DFT results

At the DFT (PBE) level, the V_Nb[0] defect in NbZrN2 (P-6m2, hexagonal) (36-atom simulation cell) shows an average displacement of first-nearest-neighbor atoms away from the defect site of 0.119 Å and a largest displacement magnitude among host-lattice atoms of 0.139 Å.
At the PBE+D3(BJ) level, a two-dimensional (2D) nanosheet of Ga2SeS (R3m, rhombohedral) (layer number N = 1) (remark: doubtful) shows a conduction band minimum below the vacuum level of 3.97 eV.
According to DFT (PBE), NiFeB2(100) surface (I-4m2, tetragonal) (slab thickness = 7.4 Å) has a specific surface energy of 2.79 J m⁻².
According to DFT (PBE), CoFe3(010) surface (Cmmm, orthorhombic) (slab thickness = 8.1 Å) has a total magnetic moment per atom of 2.41 μB per atom.
According to RPBE, tetragonal thallium indium diselenide has an average electron effective mass of 0.40 m₀.
At the DFT (PBE) level, orthorhombic palladium monosilicide(010) surface (slab thickness = 6.9 Å) shows a mean density of states in a window of roughly ±0.2 eV centred on E_F of 0.373 states/eV per atom.
At the DFT (PBE) level, a two-dimensional (2D) nanosheet of Sb2Se2Te shows an ionization potential of 5.54 eV.
At the PET-OMAD-S (machine-learned potential) level, the V_C[0] defect in gamma-molybdenum monocarbide (P-6m2, hexagonal) (36-site supercell, μ_Mo at the Mo-rich limit) shows a formation energy E_f of 1.47 eV.
In the lab, MoTe2 (P63/mmc) shows an ionisation energy of 4.9 eV ((0001) face, photoemission). At the PBE0@PBE level, a sheet of 2H-MoTe2 (P63/mmc) (3 layers) shows an ionization potential of 5.25 eV.
At the PET-OMAD-S+D3(BJ) (machine-learned potential) level, a two-dimensional (2D) nanosheet of HfSSe (P2/m, monoclinic) (2 layers thick) shows a cleavage energy of 0.72 J m⁻².
At the DFT-LDA level, Ga3P2As(010) surface (Imm2, orthorhombic) (slab thickness = 5.8 Å) shows a conduction band minimum below the vacuum level of 5.23 eV.
According to DFT (r2SCAN), Ti4CN3(11-20) surface (R-3m, rhombohedral) (slab thickness = 7.5 Å) has a WF of 3.23 eV.
As measured, CaFe2As2 (122-type iron arsenide, I4/mmm) has a work function of 2.7 eV ((001) face, photoemission spectroscopy). At the optB88-vdW level, the (100) surface of collapsed tetragonal CaFe2As2 (I4/mmm) (3.9 Å film) (remark: doubtful) shows a WF of 4.49 eV.
When bulk GaP (F-43m) is measured, the band gap is 2.26 eV (approximate). According to HSE06@PBE, the (110) surface of zinc-blende GaP (F-43m) (3.8 Å film) has a theoretical E_gap of 2.56 eV.
At the DFT (PBE) level, Ni3Pt4Fe (P-4m2, tetragonal) shows a lattice parameter a of 3.789 Å, a lattice parameter c of 7.557 Å, a D_calc of 15.49 g cm⁻³, a ⟨d_NN⟩ of 2.603 Å and a mean Ni–neighbor distance (12 nearest neighbors) of 2.656 Å.
At the DFT-LDA level, PdMnGe(10-10) surface (P-62m, hexagonal) (slab thickness = 16.0 Å) shows a total magnetic moment per atom of 1.10 μB per atom.
At the DFT (PBEsol) level, HgLa (P4/mmm, tetragonal) (at a (001) biaxial strain of +3%) shows a mean density of states in a window of roughly ±0.4 eV centred on E_F of 1.146 states/eV per atom.
According to DFT (PBEsol), Mo2TaSbN2(110) surface (P4mm, tetragonal) (slab thickness = 6.5 Å) has a specific surface energy of 1.18 J m⁻².
At the DFT (PBE) level, GeSiO4(100) surface (Cmmm, orthorhombic) (slab thickness = 12.1 Å) shows a conduction band minimum below the vacuum level of 5.20 eV.
At the WC level, TiNbCu2 (P4mm) (remark: doubtful: it includes the strain energy of another functional's geometry) shows an enthalpy of formation of -0.01 eV atom⁻¹.
At the DFT (PBE) level, Ga substituting for Al in B20 PtAl (P213) (25% Ga) (remark: doubtful) shows a mean density of states in a window of roughly ±0.4 eV centred on E_F of 0.193 states/eV per atom.
In experiments on GaTe (C2/m), the formation enthalpy is -78 kJ/mol (298 K, calorimetry). According to PBE+D3(BJ), hexagonal GaTe (P63/mmc) has an enthalpy of formation of -0.30 eV atom⁻¹.
According to DFT (PBEsol), NiRuSi2 (P2_1, monoclinic) has an average volume per atom of 11.9 Å^3/atom.
According to DFT (PBEsol), the (11-20) surface of TiNbCN (R3m) (7.6 Å film) has a WF of 3.57 eV.
At the hybrid DFT (HSE06) level, a two-dimensional (2D) nanosheet of 1T-hafnium disulphide (3 layers thick) shows an ionization potential of 6.88 eV.
At the PET-OMAD-S (machine-learned potential) level, HfWN2 (P-6m2) shows an average volume per atom of 10.8 Å^3/atom.
According to DFT (PBEsol), In2PSb(11-20) surface (R3m, rhombohedral) (slab thickness = 8.8 Å) has a conduction band minimum below the vacuum level of 3.95 eV.
At the DFT (PBEsol) level, NiRuGe2(010) surface (Pmc2_1, orthorhombic) (slab thickness = 6.2 Å) shows a ⟨d_NN⟩ of 2.347 Å, a slab thickness between the outermost nuclei of 5.105 Å and a shortest interatomic distance of 2.323 Å.
According to DFT (PBE), the V_Ga[0] defect in Ga2InAs3 (Cm, monoclinic) (30-atom simulation cell) has an average displacement of first-nearest-neighbor atoms away from the defect site of -0.243 Å and a largest displacement magnitude among host-lattice atoms of 0.301 Å.
At the PBE+D3(BJ) level, a two-dimensional (2D) nanosheet of TiNiCl6 (R3, rhombohedral) (layer number N = 1) shows an ionization potential of 6.95 eV.
According to DFT (PBEsol), Ca2PbF6 (P-3m1, trigonal) has a lattice parameter a of 3.951 Å, a lattice parameter c of 9.696 Å, a D_calc of 5.085 g cm⁻³, a ⟨d_NN⟩ of 2.351 Å and a shortest interatomic distance of 2.299 Å.
According to AM05, the As_S defect in a sheet of GaS (gallium(II) sulfide) (+1.2% in-plane biaxial strain, 5.56% As doping) has a net magnetic moment of the simulation cell (spin only) of 0.999 μ_B and a largest atomic spin magnetic moment of 0.401 μ_B.